According to PBE0@PBE, a 2D slab of GeS (germanium monosulfide) has an electron affinity (EA) of 2.77 eV.
At the r2SCAN meta-GGA level, ordered PbSe₀.₅Te₀.₅(112̄0) surface in R3̄m, rhombohedral (film 9.0 angstroms in thickness) shows a computed min. direct gap of 1.324 eV. Measurements on bulk PbSe0.5Te0.5 (alloy, Fm-3m) find a band gap of 0.3 eV (300 K, optical gap).